DFT results

Within PET-OMAD-S (machine-learned potential), Au3SnBiSb (gold tin bismuth antimonide) (Cmcm) is found to have a ΔE_f of -0.02 eV/atom.

Ge substituting for As (site 2 of 2) in Ga5P3As2 (Cm) (1 in 6) was studied in GGA-PBEsol, where its calculated maximum gap around the Fermi energy equals 1.014 eV and its calculated highest occupied to lowest unoccupied eigenvalue gap equals 0.000 eV. As measured, undoped GaAs0.4P0.6 (alloy, F-43m) has a band gap of 2.1 eV (300 K).

a Ta3GeSi5(001) slab (C2) (6.6 Å thick film) was studied in SevenNet-l3i5 (machine-learned potential), where its E_surf equals 1.73 J m⁻².

Within TM, AcOH (F-43m) is found to have a mean atomic volume of 16.9 Å3/atom.

Within r²SCAN+D3(BJ)-ATM, neutral interstitial mercury (Hg_i) in HgZn2SeTe2 (P1) (24-atom supercell) is found to have a calculated highest occupied to lowest unoccupied eigenvalue gap of 0.025 eV.

Within GGA-PBEsol, Ba2GaSnAs (P21/m) is found to have a ΔE_f of -0.77 eV/atom.

A neutral gallium monovacancy (V_Ga) in Hf-Cu-Ga compound Hf2Cu3Ga (Fmmm) (36-atom supercell) was studied in GGA-PBEsol, where its density of states within about 0.4 eV of the Fermi energy equals 0.673 states/eV per atom.

Within vdW-DF-cx, the (010) surface of Ag-Cu-Ni-Sn compound AgCuNiSn (Ama2) (8.9 Å thick film) (remark: doubtful) is found to have a density of states within about 0.2 eV of the Fermi energy of 0.519 states/eV per atom.

A (100) film of Sc6CN2 (about 14 Å thick (on the ordered crystal's own axes), with Al for the outermost Sc) was studied in HSE, where its density of states within about 0.2 eV of the Fermi energy equals 0.348 states/eV per atom.

Within HSE, a neutral indium monovacancy (V_In) (4-fold site) in In2Ga4N5As (P3) (36-atom supercell) (remark: doubtful) is found to have a calculated maximum gap around the Fermi energy of 0.586 eV.

A neutral Se vacancy (site 1 of 2) in Cd5ZnSe2Te4 (P3m1) (48-atom cell) was studied in HSE, where its average outward relaxation of the first-neighbor shell around the defect equals -0.222 Å and its largest displacement of a host atom equals 0.881 Å.

Au4GeBi2 (P2_1/m) was studied in GGA-PBEsol, where its ΔE_f equals 0.02 eV/atom.

A neutral C vacancy (next to 6 V) in NbVC (P3m1) (36-atom cell, from the pure elements) was studied in r²SCAN-L (remark: doubtful: it includes the strain energy of another functional's geometry), where its formation energy equals 3.06 eV.

Within GGA-PBEsol, the (010) surface of Zr-Ti-Zn compound Zr5TiZn6 (Cmmm) (6.9 Å thick film) is found to have a work function of 4.11 eV.

Mn substituting for Mo in RbMo3S3 (P63/m) (8.33% Mn) was studied in r²SCAN, where its lattice parameter a equals 9.056 Å, its c equals 4.423 Å, its mean distance between the dopant and its 10 nearest neighbours equals 2.587 Å and its atomic volume change ΔΩ/Ω_0 equals -0.446 %.

Within HSE, zinc-site silicon (Si_Zn) in zinc telluride (P6_422) (x_Si = 3.7%) is found to have a calculated maximum gap around the Fermi energy of 0.756 eV and a calculated highest occupied to lowest unoccupied eigenvalue gap of 0.756 eV. Measurements on undoped ZnTe (zincblende, F-43m) find a band gap of 2.28 eV (300 K).

Within HISS, the Pt-Ni compound Pt2Ni3 (Pm) is found to have a calculated band gap E_g of 0.00 eV.

a caesium iodate(110) slab (Pmn2_1) (15.0 Å thick film) was studied in r²SCAN, where its calculated min. direct gap equals 3.637 eV. Experiment gives bulk CsIO3 (R3m) a band gap of 4.2 eV (powder).

Neutral carbon at an interstitial site (C_i) in Sc-Ru-Au compound Sc3Ru2Au (P4/mmm) (24-atom supercell) was studied in HSE12s, where its density of states within about 0.4 eV of the Fermi energy equals 0.323 states/eV per atom.

Within LDA, an ordered In0.5Ga1.5NAs(11-20) slab (R3m) (7.2 Å thick film) is found to have an electron affinity (EA) of 4.58 eV.

A slab model of the (10-10) surface of Zr-Co-Ni-Al compound Zr3CoNi2Al3 (~12 Å thick, indexed on the ordered crystal's axes, outermost Ni replaced by Pt) was studied in optB88-vdW, where its density of states within about 0.2 eV of the Fermi energy equals 0.784 states/eV per atom.

Li18Th9As16Se2 (C2/m) (middle pair) was studied in SevenNet-l3i5 (machine-learned potential), where its energy change ΔE on forming the pair from isolated defects equals 0.136 eV.

Within HSE, a (100) film of YRh2B2C (about 8 Å thick, with Cu for the outermost Rh) is found to have a calculated band gap E_g of 0.00 eV.

Zinc-site copper (Cu_Zn) (site 5 of 6) in Zn6STe5 (Pm) (site fraction 1/12) was studied in PET-MAD-S 1.6 (machine-learned potential), where its substitutional energy equals 1.13 eV.

Within HSE, the (100) surface of Ni3Sn2Sb (nickel tin antimonide) (Cmcm) (17.7 Å thick film) is found to have a work function of 4.60 eV.

The (100) surface of Nb-V compound Nb5V (C2/m) (19.4 Å thick film) was studied in r²SCAN+SOC (remark: doubtful: it includes the strain energy of another functional's geometry), where its E_surf equals 2.29 J m⁻².

Cd3Zn3Se5Te (Cm) was studied in PET-MAD-S 1.6+D3(BJ) (machine-learned potential), where its incompressibility equals 53 GPa.

a TiGeO4(100) slab (I-4m2) (9.3 Å thick film) was studied in GGA-PBEsol, where its electron affinity (EA) equals 4.51 eV.

The (001) surface of BiGaO3 (bismuth gallium oxide) (P2_1/c) (15.1 Å thick film) was studied in vdW-DF-C09, where its ionization potential (IP) equals 5.77 eV.

Within GGA-PBEsol, Pd substituting for Rh in Rh6B2Sn3Bi2 (P-62m) (1 in 12) is found to have a substitutional energy of 0.29 eV.

Within GGA-PBEsol, InGa4P3NSb (Cm) is found to have a ΔE_f of -0.22 eV/atom.

Within HISS, the (10-10) surface of Ba-Sr-Au compound Ba2SrAu6 (P6/mmm) (21.4 Å thick film) is found to have a calculated band gap E_g of 0.00 eV.